First-principles data

| Formula | Symmetry | Theory | Average volume per atom [Å³ per atom] | experimental value |
|---|---|---|---|---|
| Pd2Sn4Sb | R-3m | SevenNet-0 (machine-learned potential) | 24.6 | - |
| Cu2AlBS4 | I-4 | PET-MAD-S 1.6 (machine-learned potential) | 16.2 | - |
| orthorhombic ordered Rh₇Si₀.₅Ge₀.₅ | Fmm2 | MACE-MPA-0 (machine-learned potential) | 14.0 | - |
| α-germanium(II) selenide | - | rev-vdW-DF2 | 23.5 | volume = 22.91 Å³/atom (diffraction) |
| tetragonal Hf₄NbC₅ | I4/m | PBEsol | 11.9 | - |
| orthorhombic Ta₇W | Cmmm | EAM (force field) | 17.7 | - |
| HfTi2Fe3Rh3Ga3 | Imm2 | PBEsol | 13.3 | - |
| orthorhombic MoMn₂B₄ | Immm | PBEsol | 8.3 | - |